According to DFT (PBEsol), cubic RhIn2 (space group Fm-3m, no. 225) has a compression modulus of 109 GPa.

According to MACE-MPA-0 (machine-learned potential), tetragonal HfIr2Si2 (space group I4/mmm, no. 139) has a compression modulus of 249 GPa.

At the MACE-MPA-0 (machine-learned potential) level, monoclinic Nb3Mo2WB6 (space group C2, no. 5) shows a compression modulus of 335 GPa.

According to DFT (PBEsol), tetragonal MgMoRu2 (space group P4/mmm, no. 123) has a compression modulus of 184 GPa.

According to PET-OMat-S (machine-learned potential), orthorhombic ZrHfNiSi3 (space group Amm2, no. 38) has a compression modulus of 121 GPa.

At the DFT (PBEsol) level, BaMg2P2O8 (space group R-3) shows a compression modulus of 73 GPa.

At the hybrid DFT (HSE06) level, HfZr3Zn4 (space group Im-3m) shows a compression modulus of 113 GPa.

According to PET-OMAD-S (machine-learned potential), monoclinic ordered CdGeP0.5As1.5 (space group C2, no. 5) has a compression modulus of 62 GPa.

According to DFT (PBEsol), tetragonal NaInSnO4 (space group I-4, no. 82) has a compression modulus of 37 GPa.

According to DFT (r2SCAN), cubic ScTiAl6 (space group Fm-3m, no. 225) has a compression modulus of 105 GPa.

According to PET-MAD-S 1.6 (machine-learned potential), Ti2CN4 (space group P-3m1) has a compression modulus of 181 GPa.

At the SevenNet-l3i5 (machine-learned potential) level, Sr2Pd (space group I4/mmm) shows a compression modulus of 28 GPa.

At the DFT (PBEsol) level, MgSc3N (space group Pm-3m) shows a compression modulus of 96 GPa.

According to PET-OMat-S (machine-learned potential), tetragonal Au2AgZn (space group P4/mmm, no. 123) has a compression modulus of 111 GPa.

At the DFT-LDA level, Ge4Se3Te (space group Cmmm) shows a compression modulus of 66 GPa. Measurements on Ge4Se3Te (alloy, P63mc) find a bulk modulus of 20 GPa (synchrotron powder XRD in a diamond anvil cell).

According to DFT (PBEsol), orthorhombic TaTiGe (space group Fmmm, no. 69) has a compression modulus of 178 GPa.

According to hybrid DFT (HSE06), tetragonal Mg2LaZn2 (space group I4/mmm, no. 139) has a compression modulus of 50 GPa.

At the PET-OMat-S (machine-learned potential) level, Na2CaPbCl6 (space group R3) shows a compression modulus of 23 GPa.

At the DFT (PBEsol) level, tetragonal CdNiSnSe4 (space group I-4, no. 82) (remark: not the ground state) shows a compression modulus of 28 GPa.

At the PET-OMat-S (machine-learned potential) level, tetragonal ordered BeMg0.5Hg0.5Se2 (space group I-4, no. 82) shows a compression modulus of 57 GPa.

According to PET-OMat-S (machine-learned potential), Sc4NiIr3 (space group I4/mmm) has a compression modulus of 145 GPa.

At the PET-MAD-S 1.6 (machine-learned potential) level, Ga7P2As3Sb2 (space group R3m) shows a compression modulus of 62 GPa.

According to SevenNet-0 (machine-learned potential), monoclinic PbSnSSe (space group C2/m, no. 12) has a compression modulus of 47 GPa.

At the Stillinger-Weber (force field) level, monoclinic ordered ZnSe0.5S0.25Te0.25 (space group Pm, no. 6) shows a compression modulus of 80 GPa.

At the DFT (PBEsol) level, orthorhombic YScInN3 (space group Imm2, no. 44) shows a compression modulus of 182 GPa.

According to SevenNet-l3i5 (machine-learned potential), triclinic ordered Cd0.5Zn0.5SiSb1.5P0.5 (space group P1, no. 1) has a compression modulus of 47 GPa.

According to DFT (PBEsol), trigonal Pd3AgCu2 (space group P-3m1, no. 164) has a compression modulus of 176 GPa.

At the DFT (PBEsol) level, orthorhombic Hf3TaC4 (space group Pmmm, no. 47) shows a compression modulus of 273 GPa.

At the MACE-MPA-0 (machine-learned potential) level, cubic NbRuFe4 (space group F-43m, no. 216) shows a compression modulus of 153 GPa.

According to DFT (r2SCAN), Ba2As (space group Fm-3m) has a compression modulus of 29 GPa.

According to DFT (PBEsol), trigonal ordered Mg0.5Cd0.25Hg0.25Te (space group P3m1, no. 156) has a compression modulus of 39 GPa.

According to rVV10, monoclinic Al2TeS4 (space group C2/m, no. 12) has a compression modulus of 22 GPa.